First-principles data

BLYP predicts that RuO₂ (#205) has an isotropic shear modulus of 142 GPa, an orientation-averaged Young's modulus of 358 GPa, a ν (polycrystalline) of 0.265, a stiffness matrix element C11 of 429 GPa, a stiffness matrix element C12 of 168 GPa and a stiffness matrix element C13 of 168 GPa.

B3LYP predicts that LiLuF4 (I41/a) has an isotropic shear modulus of 37.6 GPa, an orientation-averaged Young's modulus of 98.3 GPa, a ν (polycrystalline) of 0.309, a stiffness matrix element C11 of 131 GPa, a stiffness matrix element C12 of 52.6 GPa and a stiffness matrix element C13 of 61.5 GPa.

optB88-vdW predicts that filled skutterudite LaRu₄P₁₂ has an isotropic shear modulus of 99.5 GPa, an orientation-averaged Young's modulus of 246 GPa, a ν (polycrystalline) of 0.239, a stiffness matrix element C11 of 287 GPa, a stiffness matrix element C12 of 92.2 GPa and a stiffness matrix element C13 of 92.2 GPa.

GGA-PBEsol predicts that Yb₂Ti₂O₇ (#227) has an isotropic shear modulus of 98.8 GPa, an orientation-averaged Young's modulus of 252 GPa, a ν (polycrystalline) of 0.277, a stiffness matrix element C11 of 332 GPa, a stiffness matrix element C12 of 117 GPa and a stiffness matrix element C13 of 117 GPa.

revPBE predicts that thenardite-type Cd₂SiO₄ has an isotropic shear modulus of 35.8 GPa, an orientation-averaged Young's modulus of 95.6 GPa, a ν (polycrystalline) of 0.335, a stiffness matrix element C11 of 136 GPa, a stiffness matrix element C12 of 43.5 GPa and a stiffness matrix element C13 of 112 GPa.

MS2 gives AlO(OH) (#31) an isotropic shear modulus of 136 GPa, an orientation-averaged Young's modulus of 322 GPa, a ν (polycrystalline) of 0.181, a stiffness matrix element C11 of 428 GPa, a stiffness matrix element C12 of 75.6 GPa and a stiffness matrix element C13 of 109 GPa. When it is measured, the shear modulus is 145.2 GPa (single crystal, Brillouin scattering).

r2SCAN+D3 gives rutile (TiO₂) an isotropic shear modulus of 119 GPa, an orientation-averaged Young's modulus of 307 GPa, a ν (polycrystalline) of 0.287, a stiffness matrix element C11 of 295 GPa, a stiffness matrix element C12 of 208 GPa and a stiffness matrix element C13 of 168 GPa. Experiment gives it a shear modulus of 108.1 GPa (rutile), a Young's modulus of 283 GPa (rutile, ceramic), a Poisson's ratio of 0.28 (rutile), a C11 of 273 GPa (rutile, single crystal, 293 K), a C12 of 173.3 GPa (rutile, single crystal) and a C13 of 149.6 GPa (rutile, single crystal, 298 K, adiabatic).

vdW-DF3-opt2 gives åkermanite (Ca₂MgSi₂O₇) an isotropic shear modulus of 39.2 GPa, an orientation-averaged Young's modulus of 103 GPa, a ν (polycrystalline) of 0.316, a stiffness matrix element C11 of 152 GPa, a stiffness matrix element C12 of 85.4 GPa and a stiffness matrix element C13 of 52.7 GPa. In the lab, it shows a C11 of 175 GPa (295 K, piezoelectric resonance) and a C13 of 66 GPa (295 K, piezoelectric resonance).

RPBE predicts that AuIn2 (Fm-3m) has an isotropic shear modulus of 16.6 GPa, an orientation-averaged Young's modulus of 44.5 GPa, a ν (polycrystalline) of 0.336, a stiffness matrix element C11 of 66.0 GPa, a stiffness matrix element C12 of 35.0 GPa and a stiffness matrix element C13 of 35.0 GPa.

r2SCAN+D4 predicts that zircon-type TbVO₄ has an isotropic shear modulus of 53.3 GPa, an orientation-averaged Young's modulus of 142 GPa, a ν (polycrystalline) of 0.337, a stiffness matrix element C11 of 267 GPa, a stiffness matrix element C12 of 50.1 GPa and a stiffness matrix element C13 of 90.2 GPa. Experimentally, TbVO4 (I41/amd) has a C11 of 240 GPa and a C12 of 55 GPa.

AM05 gives C54-TiSi₂ an isotropic shear modulus of 123 GPa, an orientation-averaged Young's modulus of 293 GPa, a ν (polycrystalline) of 0.191, a stiffness matrix element C11 of 350 GPa, a stiffness matrix element C12 of 32.8 GPa and a stiffness matrix element C13 of 87.9 GPa. Experiment gives it a shear modulus of 116.9 GPa (single crystal, Hill average of Nakamura's measured elastic constants), a Young's modulus of 258.9 GPa (293 K) and a Poisson's ratio of 0.188 (single crystal, Hill average of Nakamura's measured elastic constants).

vdW-DF-cx predicts that Cs₂AgBiBr₆ double perovskite has an isotropic shear modulus of 10.1 GPa, an orientation-averaged Young's modulus of 26.7 GPa, a ν (polycrystalline) of 0.326, a stiffness matrix element C11 of 45.4 GPa, a stiffness matrix element C12 of 15.7 GPa and a stiffness matrix element C13 of 15.7 GPa. When it is measured, the Young's modulus is 22.6 GPa, the C11 is 44.5 GPa (by inelastic x-ray scattering, on a single crystal) and the C12 is 17.6 GPa (by inelastic x-ray scattering, on a single crystal).

PBE+D3 gives Nb₂CAs MAX phase an isotropic shear modulus of 129 GPa, an orientation-averaged Young's modulus of 325 GPa, a ν (polycrystalline) of 0.256, a stiffness matrix element C11 of 351 GPa, a stiffness matrix element C12 of 115 GPa and a stiffness matrix element C13 of 180 GPa.

r2SCAN+D4 gives rock-salt MgO an isotropic shear modulus of 138 GPa, an orientation-averaged Young's modulus of 326 GPa, a ν (polycrystalline) of 0.179, a stiffness matrix element C11 of 319 GPa, a stiffness matrix element C12 of 94.2 GPa and a stiffness matrix element C13 of 94.2 GPa. Experimentally, it has a shear modulus of 130.2 GPa (experimental value quoted from Sinogeikin and Bass), a Young's modulus of 310 GPa (NaCl type, polycrystal), a Poisson's ratio of 0.175 (cubic, 293 K, polycrystal average from single-crystal data), a C11 of 289.2 GPa (rock-salt, single crystal, 293 K) and a C12 of 95.1 GPa (rock salt, single crystal, 300 K, Brillouin light scattering with XRD).

MS2 predicts that α-Cr₂O₃ has an isotropic shear modulus of 117 GPa, an orientation-averaged Young's modulus of 301 GPa, a ν (polycrystalline) of 0.284, a stiffness matrix element C11 of 362 GPa, a stiffness matrix element C12 of 149 GPa and a stiffness matrix element C13 of 178 GPa. As measured, Cr2O3 (R-3c) has a shear modulus of 123.2 GPa (α-Al2O3 type (trigonal), single crystal, 293 K, Hill average, ultrasonic pulse), a Young's modulus of 276 GPa (probably elevated), a Poisson's ratio of 0.266 (isotropic average of measured elastic constants), a C11 of 374 GPa (eskolaite, 298 K), a C12 of 148 GPa (eskolaite, 298 K) and a C13 of 175 GPa (eskolaite, 298 K).

optB86b-vdW gives Bi₂MnTe₄ (#166) an isotropic shear modulus of 19.1 GPa, an orientation-averaged Young's modulus of 48.0 GPa, a ν (polycrystalline) of 0.261, a stiffness matrix element C11 of 66.6 GPa, a stiffness matrix element C12 of 22.3 GPa and a stiffness matrix element C13 of 22.8 GPa.